Simulation summary

PET-OMAD-S (machine-learned potential) gives RuWN₂ (space group R3̄m, no. 166) (remark: without LO-TO splitting) a top optical phonon of 488 cm-1. GGA-PBEsol predicts that Hf₃Pt (space group P6₃/mmc, no. 194) (at 5 gigapascals) has a volume of 18.7 Å³/atom. GGA-PBE predicts that Ruddlesden–Popper Sr₃Ti₂O₇ has a mean electron mass of 0.62 m_e. LAK predicts that Mn₆RuPtN₂ (space group P4/mmm, no. 123) has a density of states within about 0.2 eV of the Fermi level of 0.703 states/eV per atom, a spin polarisation near the Fermi level of 23.47 % and a largest spin moment on one atom of 3.565 μB. SevenNet-l3i5 (machine-learned potential) gives Hf₄GeAlC₂ (space group P6̄m2, no. 187) a shear modulus (Hill average) of 63.10 GPa, a Young's modulus (Hill average) of 164.3 GPa, an elastic constant C11 of 223.6 GPa, an elastic constant C12 of 100.8 GPa, an elastic constant C13 of 99.04 GPa and an elastic constant C33 of 198.8 GPa. r²SCAN gives ordered Ga₀.₅Al₀.₅P (space group P3m1, no. 156) (ordered P3m1 structure with 50% unlike-atom pairs) an energy relative to the P3m1 order with 38% unlike pairs of 0.533 meV/atom. LDA gives Ca₂TiSnO₆ (space group P4/mmm, no. 123) (remark: doubtful) a hole mass (harmonic mean over directions) of 1.129 m_e. GFN1-xTB (tight binding) predicts that ordered GaP₀.₇₅Sb₀.₂₅ (space group Amm2, no. 38) has a lowest optical phonon at the zone centre (negative if imaginary) of 36.80 cm⁻¹. LDA gives MoNbCo₆ (space group P4/mmm, no. 123) a density of states within about 0.2 eV of the Fermi level of 1.001 states/eV per atom. GGA-PBE gives Fe₃CoB₄ (space group Pm, no. 6) (-0.75% biaxial strain parallel to (001)) a theoretical band gap of 0.00 eV. PBE+SOC predicts that galena (PbS) (space group Fm-3m) (remark: without LO-TO splitting) has a top optical phonon of 46 cm-1. Experiment gives it a highest zone-centre phonon of 65 cm⁻¹ (at 300 K). revTPSS gives Sc2TaNbO8 (space group P2) (-2.25% uniaxial strain along [001], other dimensions held) a theoretical smallest direct gap of 3.916 eV. GGA-PBE predicts that MoZrV₂Si₄ (space group Pmm2, no. 25) (keeping the HfZrV₂Si₄ lattice) has a density of states within about 0.2 eV of the Fermi level of 0.748 states/eV per atom. GGA-PBE gives MoAg (space group Cmmm, no. 65) (-1% uniaxial strain parallel to [001]) a density of states within about 0.2 eV of the Fermi level of 0.714 states/eV per atom and a mean Fermi velocity of 5.624 10⁵ m/s. GGA-PBEsol predicts that TaWMo₂P₄ (space group Amm2, no. 38) has an energy of formation of -0.75 eV/atom. HSE03 gives Cd2SnMgO4 (space group P4mm) (at 5 GPa) a theoretical band gap of 1.06 eV.